Computed values

Boltzmann equation in r2SCAN run on Mg2ZnF6 [Cmmm], temperature: 300 finished: average lattice thermal conductivity at room temperature (r2SCAN) = 9.4 W/mK, κ_lat along the lowest-conductivity axis (T = 300 K, BTE, r²SCAN) = 6.09 W/mK, highest-to-lowest directional ratio of lattice thermal conductivity κl at room temperature obtained by solving the BTE with r2SCAN force constants = 2.22, average relative linewidth ⟨Γ/ω⟩ at room temperature from the r2SCAN phonon Boltzmann equation = 1.90 %, fractional contribution of intermode tunnelling to κph at room temperature from the phonon Boltzmann equation in r2SCAN = 8.00 %
r2SCAN+rVV10 run on ordered Cs0.5Rb1.5SeHI [#160] finished: mass per unit volume = 3.53 g/cm3, formation energy with respect to competing phases = 20 meV/atom, E_coh = 2.81 eV per atom
r2SCAN+U run on Cu3AsO3 [R3c], no spin finished: shear modulus G = 5.5 GPa, elastic modulus = 15.1 GPa
r2SCAN run on Au2Ag3K [#65] finished: net magnetic moment μ = 0.00 μ_B/atom
r2SCAN+rVV10 run on Al2Hg9Ge4F24 (0001) surface [#147] finished: electron work function = 3.34 eV
r2SCAN run on MoBa2O5 [#19] finished: mass per unit volume = 6.06 g/cm3, formation energy with respect to competing phases = -34 meV/atom, E_coh = 5.81 eV per atom
Meep, on r2SCAN with the gap of HSE06 run on ordered MgHf0.5Ti0.5N2 [#166] finished: 248 nm extinction ratio as a wire-grid polarizer = 36.4 dB, WGP transmission T (λ = 248 nm) = 43 %
r2SCAN run on LuTaN2 [P63/mmc] finished: mean atomic volume = 11.6 Å3/atom
vdW-DF3-opt2 run on NbTeS4 [P21/c] finished: mean atomic volume = 23.1 Å3/atom
HSE06 run on CrKF3 [#62] finished: largest local moment = 3.11 μ_B, magnetization = 0.00 T, energy of the lowest non-ferromagnetic order relative to the ferromagnetic state = -6 meV per magnetic atom; vs experiment: CrKF3 (monoclinic perovskite (I112/m), C2/m): ordered moment = 3.34 μB (for Cr, 10 K, neutron powder diffraction)
r2SCAN+rVV10 run on ZnIn [P63/mmc], (21-30) surface finished: surface formation energy = 0.77 J/m2
r2SCAN run on D03 NiFe3 finished: ωp,min over all directions = 6.73 eV, ωp (maximum over directions) = 6.73 eV, a-axis plasma energy ħω_p = 6.73 eV, unscreened plasma frequency along b = 6.73 eV, plasma frequency along the c axis = 6.73 eV, root-mean-square Fermi speed ⟨v_F²⟩^(1/2) = 5.27 10⁵ m/s
r2SCAN run on alpha-NaVO3 [C2/c] finished: mass per unit volume = 2.92 g/cm3, formation energy with respect to competing phases = -45 meV/atom, E_coh = 5.36 eV per atom; vs experiment: density = 2.91 g/cm³ (α, monoclinic, single crystal, directly measured)
r2SCAN run on SiC (010) surface [#55] finished: surface formation energy = 2.67 J/m2; vs experiment: SiC (hexagonal, P63mc): mean surface energy = 3 J/m²
r2SCAN+U, for its lowest face run on ordered Cs0.5Na0.5VSi2O6 [#12] finished: E_surf = 0.27 J/m2, ionization potential of the surface = 1.53 eV
HSE06 run on minium (Pb3O4) finished: calculated smallest direct gap = 2.15 eV
r2SCAN run on Al6NbZr (113) surface [#123] finished: surface formation energy = 1.85 J/m2
r2SCAN run on ordered Ba0.5Ca0.5SnTeO6 [#147] finished: lattice thermal conductivity along the a axis at room temperature from the Boltzmann transport equation with r2SCAN = 7.81 W/mK, component of the lattice thermal conductivity tensor along b at room temperature (DFT-r2SCAN, BTE) = 7.81 W/mK, c-axis lattice thermal conductivity at room temperature from the Boltzmann transport equation with r2SCAN = 2.88 W/mK, phonon mean free path at 50% cumulative lattice thermal conductivity at room temperature (BTE, r2SCAN) = 27.7 nm, r2SCAN-BTE orientationally averaged lattice thermal conductivity at room temperature in the isotopically pure limit = 6.27 W/mK, Γ_4ph/Γ_total of heat-carrying phonons at room temperature (r2SCAN, BTE) = 5.6 %
r2SCAN+rVV10 run on AgMg2GaSe4 [I-42m] finished: lattice thermal conductivity along the a axis at room temperature from the Boltzmann transport equation with r2SCAN = 2.44 W/mK, component of the lattice thermal conductivity tensor along b at room temperature (DFT-r2SCAN, BTE) = 2.44 W/mK, c-axis lattice thermal conductivity at room temperature from the Boltzmann transport equation with r2SCAN = 2.27 W/mK, phonon mean free path at 50% cumulative lattice thermal conductivity at room temperature (BTE, r2SCAN) = 55.9 nm, r2SCAN-BTE orientationally averaged lattice thermal conductivity at room temperature in the isotopically pure limit = 2.42 W/mK, Γ_4ph/Γ_total of heat-carrying phonons at room temperature (r2SCAN, BTE) = 24.8 %
strained cells' levels (r2SCAN, without spin-orbit coupling) run on CeOBr2 [#194] finished: hole deformation potential Ξh = 1.7 eV
phonons at Γ and the response to a field (r2SCAN+rVV10) run on In3SbTe3 [Cm], temperature: 600, bands: hse06, carriers: holes, doping: 19 finished: DC dielectric constant specified in the AMSET settings = 14.1, effective polar-mode energy Epo = 11 meV
r2SCAN+rVV10 run on ordered MgSe0.5S0.5 (10-17) surface [#166] finished: surface formation energy = 0.69 J/m2
r2SCAN run on TiPt2O6 [#136] finished: mass per unit volume = 9.17 g/cm3, formation energy with respect to competing phases = 8 meV/atom, E_coh = 5.19 eV per atom
r2SCAN+U run on Cu2Ge3O8 [#12] finished: bulk modulus = 166 GPa